Q: What does PBE give for Ta2NbCN2 (Amm2)?
A: The E_form is -0.88 eV atom⁻¹.

Q: What does PBEsol give for LuScAl2O6 (P4/mmm) (on the lattice of LuYAl2O6)?
A: The hole conductivity effective mass (directional harmonic mean) is 0.682 m0.

Q: What does PBE+D3(BJ) give for Al3PAs2 (I-4m2) (+1.5% uniaxial strain along [100])?
A: The E_strain is 1.744 meV/atom and the stress along the uniaxial loading direction (positive for tension) is 1.684 GPa.

Q: What does r2SCAN give for monoclinic KCrP2O7 (C2) (remark: doubtful: it includes the strain energy of another functional's geometry)?
A: The E_form is -2.46 eV atom⁻¹.

Q: What does PBE give for K2NaAlF6 (Fm-3m) (-1% biaxial strain in the (111) plane)?
A: The E_strain is 0.833 meV/atom and the direction-averaged in-plane stress σ_ip (positive for tension) is -0.942 GPa.

Task: estimate the PBEsol result for a 2D form of ZrSnSe4 (biaxially strained in plane by -1.6%).
Answer: work function φ 5.59 eV

Q: What does PBEsol give for hexagonal Ti3Pd3GeSi2 (P-62m) ((0001) biaxial strain, ε = -1.2%)?
A: The volume per atom is 14.7 A^3/atom.

As measured, Sn (Fd-3m) has a volume of 34.19 Å³/atom (diffraction).
Task: estimate the LAK result for gray tin (tin).
Answer: volume per atom 38.1 A^3/atom

Q: What does GW (G0W0 from PBE) give for antifluorite potassium selenide?
A: The computed minimum direct band gap is 3.836 eV.

Task: estimate the HSE06 result for HfZrSi2O8 (Pmmm).
Answer: computed minimum direct band gap 3.606 eV

Task: estimate the PBE result for YCu (Pm-3m).
Answer: volume per atom 21.1 A^3/atom

Q: What does PBE give for monoclinic TiVMoSi6 (P2)?
A: The mean bond length between the Ti site and its 10 nearest neighbours is 2.639 Å.